Sr2Ga3Al5 in No. 3
functional: DFT-PBEsol
shortest distance from Ga to its first shell of neighbours: 2.522 Å
longest distance from Ga to its first shell of neighbours: 2.670 Å

NiAs-type titanium monosulphide, under biaxial strain of +2.25% in the (0001) plane
functional: DFT-PBEsol
remark: without LO-TO splitting
highest zone-center phonon frequency: 354 cm⁻¹

WMoS2Se2 in No. 164, uniaxial [1-100] strain of +1%, laterally clamped
functional: PET-MAD-S 1.6+D3(BJ) (machine-learned potential)
energy relative to the unstrained cell: 1.248 meV/atom
uniaxial stress, positive in tension: 2.030 GPa

TbCo2Ni3 in No. 65, under biaxial strain of -1% in the (100) plane
functional: DFT-PBEsol
net magnetic moment: 1.60 μB per atom

W3CrO12 in P4/mmm
functional: DFT-PBE
formation energy: -1.91 eV per atom

GeSSe, 2D sheet, in-plane ε_xx = ε_yy = +1%
functional: DFT-HSE06
calculated smallest direct gap: 1.420 eV

trigonal elemental selenium
functional: WC
calculated smallest direct gap: 0.448 eV
observed: smallest direct gap = 1.95 eV (at an unstated temperature)

Ba3Al2TiO8 in Cm, +1% biaxial strain in the (001) plane
functional: MACE-MPA-0 (machine-learned potential)
volume: 15.8 Å³ per atom

Zr2Al in I4/mcm, -1% biaxial strain in the (001) plane
functional: EAM (force field)
remark: doubtful: it relaxed to a cell whose proportions differ from the given one's by over 8%
volume: 21.2 Å³ per atom

ThCr2Si2-type BaRh2As2
functional: DFT-PBEsol
resistivity times mean free path, ρλ (along c): 14.68 10⁻¹⁶ Ω m²

Na2Zn3Te4 in No. 215, under biaxial strain of -0.5% in the (111) plane
functional: DFT (LDA)
lattice constant a: 6.339 Å
density: 4.905 g/cm³
mean distance to the nearest neighbour: 2.726 Å
shortest distance from Na to its first shell of neighbours: 2.717 Å
longest distance from Na to its first shell of neighbours: 2.776 Å
strain normal to the (111) plane: 0.681 %

Mg3CdZn2O6 in P3m1, at 5 GPa
functional: DFT-PBEsol
change in volume: -2.841 %

SrVF6 in No. 67
functional: PBE+U
lattice constant a: 7.372 Å
lattice constant b: 10.71 Å
lattice constant c: 5.258 Å

Al6P5As in No. 8
functional: MACE-MPA-0 (machine-learned potential)
lowest optical phonon at the zone centre (negative if imaginary): 71.11 cm⁻¹

Hf2ZrCN2 in No. 5, under biaxial strain of +2.4% in the (001) plane
functional: DFT-PBEsol
density of states within about 0.4 eV of the Fermi level: 0.279 states/eV per atom

Ca2ZrHfO6 in I4/m
functional: DFT-r2SCAN
volume: 13.1 Å³ per atom